DFT results

In$_2$Te$_5$ (diindium pentatelluride) [Cmc2$_1$], nanosheet, layer number N = 1
functional: PBEsol+D3
theoretical minimum direct band gap: 1.292 eV

costibite CoSbS [Pmn21], (100) surface, 3.6 Å film
functional: GGA-PBEsol
theoretical minimum direct band gap: 0.273 eV
experimental value: bulk CoSbS (Pbca): band gap = 0.62 eV (single crystal, 10 K, absorption edge in optical conductivity)

Sc4InN5 [Immm], (010) surface, 6.8 Å film
functional: HSE
theoretical minimum direct band gap: 1.939 eV

In2S3 [R-3c]
functional: HSE06@PBE
theoretical minimum direct band gap: 1.303 eV
experimental value: In2S3 (β, I41/amd): smallest direct gap = 2.03 eV (300 K, optical)

SnSi$_3$ [R3m], (11$\bar{2}$0) facet, 8.1 Å thick hydrogen-passivated film
functional: HSE06@PBE
theoretical minimum direct band gap: 1.758 eV

Sb$_2$O$_2$BrI [P4mm], nanosheet, 2-layer slab
functional: HSE
theoretical minimum direct band gap: 2.490 eV

GaAl$_4$Sb$_5$ [Imm2], (010) facet, 10.9 Å thin film
functional: HSE06@PBE
theoretical minimum direct band gap: 1.756 eV
experimental value: Al0.8Ga0.2Sb (alloy, F-43m): band gap = 1.49 eV (300 K, cast ingot, p-type 8.6e17 to 2.8e18 cm-3, optical)

GaN (gallium mononitride), slab cut parallel to the (10$\bar{1}$0) plane, approx. thickness 11 Å, Sc instead of the outermost Ga
functional: vdW-DF-cx
theoretical minimum direct band gap: 1.483 eV

Zn$_2$SeS [Pmn2$_1$]
functional: GGA-PBEsol
theoretical minimum direct band gap: 1.537 eV

SiC (carborundum) [P$\bar{6}$m2]
functional: GLLB-SC
theoretical minimum direct band gap: 3.629 eV
experimental value: SiC (cubic, F-43m): smallest direct gap = 6.0 eV (300 K)

GeBiSbSe4 [R3m]
functional: r²SCAN+rVV10
theoretical minimum direct band gap: 0.291 eV

SrBiO2I [Cmcm], (100) surface, 5.9 Å film
functional: HSEsol
theoretical minimum direct band gap: 3.616 eV